Calculated properties

With SCAN, we obtain for wurtzite BeO [P6₃mc] a cell volume per atom of 6.9 Å3/atom. In the lab, it shows a volume of 6.90 Å³/atom (diffraction).
Calculations on Zr₃Nb₂WN₆ [P3m1] with PBEsol yield a cell volume per atom of 11.0 Å3/atom.
Calculations on Ge₃Si₅ [R3m] (+0.8% uniaxial strain along [0001]) with HSE12s yield a cell volume per atom of 21.1 Å3/atom.
With r2SCAN, we obtain for Mg₄Cu₄As₃P [I4mm] a cell volume per atom of 16.0 Å3/atom.
With LDA, we obtain for SnGe₂C [R3m] (at 4 GPa) a cell volume per atom of 17.7 Å3/atom.
With rVV10, we obtain for InGaS₃ [P2₁/m] a cell volume per atom of 23.9 Å3/atom.
With PET-OMAD-S (machine-learned potential), we obtain for MnP-type NiSi [Pnma] (-2% uniaxial strain along [001]) a cell volume per atom of 11.7 Å3/atom. In experiments on unstrained NiSi (Pnma), the volume is 12.09 Å³/atom (diffraction).
With vdW-DF-cx, we obtain for Y₂TeSe₃ [P4̄m2] a cell volume per atom of 23.9 Å3/atom.
With optB88-vdW, we obtain for In₂ZrN₂ [R3̄m] a cell volume per atom of 18.2 Å3/atom.
Calculations on AcLaTl₂Se₄ [P2/m] with HSE12s yield a cell volume per atom of 33.5 Å3/atom.
With r2SCAN, we obtain for ZnCd₃Te₃S [Cm] a cell volume per atom of 30.8 Å3/atom.
Calculations on ZnPbF₆ [R3̄] (+3% uniaxial strain along [1-100]) with AM05 yield a cell volume per atom of 14.2 Å3/atom. Experimentally, unstrained ZnPbF6 (R-3) has a volume of 13.86 Å³/atom (diffraction).